Calculated properties

Experiment gives WSSe (alloy, P63/mmc) an optical gap of 1.77 eV (1 layer, micro-photoluminescence peak). Calculations on WSSe in Cm with SOGGA yield a calculated smallest direct gap of 1.496 eV.
With DFT (r2SCAN), we obtain for rhombohedral ordered Cd0.2Zn0.8Se0.8Te0.2 in No. 160 a formation energy of -0.73 eV/atom.
With DFT (r2SCAN), we obtain for BaCaMn4As4 in Pm (+2% biaxial strain in the (001) plane) a magnetic moment of 0.00 μB/atom.
With DFT (PBEsol), we obtain for rhombohedral SrB2PbS6 in No. 148 a volume of 23.5 Å³/atom.
With MACE-MPA-0 (machine-learned potential), we obtain for orthorhombic Ge2Si2C in No. 44 a volume of 16.8 Å³/atom.
With vdW-DF3-opt2, we obtain for rhombohedral Al4BN4P in No. 160 (remark: doubtful: it includes the strain energy of another functional's geometry) a formation energy of -0.87 eV/atom.
Calculations on tetragonal Sc2NbVO8 in No. 119 with DFT (PBEsol) yield an electron effective mass of 1.20 m_e.
With DFT (PBEsol), we obtain for monoclinic Li2USe3 in No. 12 an elastic Debye temperature of 222.5 K.
With DFT (PBEsol), we obtain for cubic ordered Sr0.75Ca0.25Se in No. 221 a lattice constant a of 6.132 Å, a density of 4.456 g/cm³, a mean distance to the nearest neighbour of 3.066 Å, a shortest distance from Sr to its first shell of neighbours of 3.066 Å and a longest distance from Sr to its first shell of neighbours of 3.066 Å.
Calculations on orthorhombic NbMoAuAl5 in No. 25 with PET-MAD-S 1.6 (machine-learned potential) yield a volume of 15.5 Å³/atom.
In the lab, C3H6N10O3 (P1) shows a = 3.994, b = 6.999, c = 7.979 Å (single crystal, 296 K, single-crystal XRD, on the paper's own axes). Calculations on triclinic C3H6N10O3 in No. 1 (at 4 GPa) with r2SCAN+D3(BJ) (remark: doubtful) yield a lattice constant a of 3.810 Å and a longest distance from O to its first shell of neighbours of 1.266 Å.
Calculations on Sc4Te3Se in Pm-3m (Imma order with 50% unlike pairs) with PET-MAD-S 1.6 (machine-learned potential) yield a transverse speed of sound in a polycrystal of 2.414 km/s and an elastic Debye temperature of 277.5 K.